Computed values

## In2Zn3S6 in P3m1
PBE+D3 results
calculated band gap: 0.20 eV
observed: band gap 2.8 eV (optical absorption)

## AlCaLiP2 in Pmmm, (001)-plane biaxial strain: -2.25%, cell clamped out of plane
DFT-LDA results
calculated band gap: 0.00 eV

## 3R-MoSSe, ε_biax = -1% in the (0001) plane
PBE+D3(BJ) results
calculated band gap: 0.70 eV
observed: MoSSe (Janus 1H monolayer, P3m1): optical gap 1.75 eV (monolayer, 77 K, photoluminescence)

## Bi2Pt8Te in P4/mmm, at a pressure of 3 GPa
DFT (PBEsol) results
calculated band gap: 0.00 eV

## W2InAgO8 in P2/c, (001)-plane biaxial strain: -2.4%, cell clamped out of plane
PBE0@PBE results
calculated band gap: 4.40 eV
observed: W2InAgO8 (P2/c): band gap 3.12 eV (nanostructure, UV-vis diffuse reflectance)

## ZrO2 in Pca21
HSE06@PBE results
calculated band gap: 5.89 eV
observed: ZrO2 (phase not stated): band gap 5.8 eV (indirect)

## fluorite-type Sn2Pt, ε_biax = -1.6% in the (001) plane
PBE+SOC results
calculated band gap: 0.00 eV

## Sn3HfO8 in Fmm2, at a pressure of 3 GPa
SCAN results
calculated band gap: 3.34 eV

## H3AlO3 in P212121, -1% biaxial strain in the (001) plane
PBE0@PBE results
calculated band gap: 8.49 eV

## Ta2O5 in Cmmm, ε_biax = +3% in the (001) plane
DFT (PBEsol) results
calculated band gap: 2.06 eV
observed: Ta2O5 (phase not stated): band gap 4.0 eV (n-type)

## ordered Mg0.25Zn0.75O in Pm, shear strain of +1.5% between the [001] and [100] directions
PBE0@PBE results
calculated band gap: 3.85 eV
observed: Mg0.25Zn0.75O (alloy, wurtzite, P63mc): band gap 3.8 eV (film, 300 K, optical absorption)

## defect chalcopyrite HgGa2Se4 in I-4, -2% biaxial strain in the (110) plane
HSE06@PBE results
calculated band gap: 1.71 eV
observed: unstrained HgGa2Se4 (I-4): band gap 1.8 eV (powder, 295 K, diffuse reflectance)

## ordered AlAs0.5Sb0.5 in P-4m2, ε_biax = +3% in the (001) plane
GW (G0W0@PBE) results
calculated band gap: 1.13 eV

## TiZrPb2O6 in Pmm2, shear strain of +3.38% between the [100] and [001] directions
PBEsol0 results
calculated band gap: 4.51 eV

## Hg3SeTe2 in P3m1, with the lattice vectors of Cd3SeTe2
B3PW91 results
calculated band gap: 0.00 eV

## Ba2CdB6O12 in R-3, +3% shear strain between [1-100] and [0001]
HSE06@PBE results
calculated band gap: 5.99 eV
observed: unstrained Ba2CdB6O12 (R-3): band gap 4.59 eV (powder, UV-vis-NIR diffuse reflectance)

## CaFCl in P4/nmm, ε_biax = -1.5% in the (001) plane
PBEsol0 results
calculated band gap: 7.79 eV

## ordered Sn0.125Ge0.125Si0.75 in P-42m
DFT (PBE) results
remark: doubtful: the gap is so narrow that the bands may be crossed or inverted
calculated band gap: 0.12 eV

## In3Se2S in Cm
HSE06@PBE results
calculated band gap: 1.06 eV

## ordered Cd0.5Zn0.5Se in P-4m2
GLLB-SC results
calculated band gap: 1.52 eV
observed: Cd0.5Zn0.5Se (alloy, F-43m): band gap 2.1 eV (experimental value quoted from Adachi's 2009 compilation)

## matlockite-type BiOBr
HSE06@PBE results
calculated band gap: 3.06 eV
observed: band gap 2.83 eV (powder, diffuse reflectance)

## SnHfS4, free-standing 2D crystal, +4.5% uniaxial strain along the shortest lattice vector
DFT (PBEsol) results
calculated band gap: 0.38 eV

## CdHg2Te3 in Imm2
mBJ results
calculated band gap: 0.56 eV

## CoRh in Fd-3m
DFT-LDA results
calculated band gap: 0.00 eV

## Hf2GeSiO8 in I-4, ε_biax = +0.8% in the (001) plane
DFT (PBEsol) results
calculated band gap: 4.43 eV

## HfZrSrBaO6 in Pmmm, at a pressure of 10 GPa
PBE0@PBE results
calculated band gap: 6.06 eV

## Al6CuIr in P-6m2, at a pressure of 5 GPa
DFT (PBEsol) results
calculated band gap: 0.00 eV

## ZrHfBa2Te6 in P-3m1, at a pressure of 2 GPa
DFT (PBE) results
calculated band gap: 0.00 eV

## GaScMgO4 in R3m
mBJ results
calculated band gap: 5.34 eV

## LaCsNF in R3m, -1.5% strain applied along the [11-20] axis
SCAN results
calculated band gap: 1.67 eV

## alpha-FeF3, (0001)-plane biaxial strain: +3%, cell clamped out of plane
DFT (PBE) results
calculated band gap: 1.91 eV

## LuLaNa2S4 in C2/m
DFT (PBEsol) results
calculated band gap: 2.30 eV